First-principles data

formula; space group; case; lab value; theory; calculated smallest direct gap [eV]
zinc-blende BP; -; -; BP (F-43m): smallest direct gap 4.25 eV (film, photo- and electroreflectance); HSE06@PBE; 4.313
beta-Ge3N4; -; relaxed from P63/m; -; DFT-LDA; 2.758
BrKLaN; #160; +0.8% equibiaxial strain in (11-20); -; rVV10; 2.432
As4Br3P3; -; 2D sheet, ε = +2.4% along the shortest lattice translation, zero transverse strain; -; HSE06@PBE; 1.402
AlO6ScY2; #146; -; -; DFT (PBEsol); 4.479
4H-SiC; P63mc; +2.4% uniaxial strain along [1-100]; unstrained SiC (cubic, F-43m): smallest direct gap 6.0 eV (300 K); HSE06 hybrid DFT; 4.304
CdMg2O4Zn; #156; +1.2% equibiaxial strain in (11-20); -; DFT (PBEsol); 0.681
GeO8Zr3; #71; -; -; DFT (PBEsol); 1.998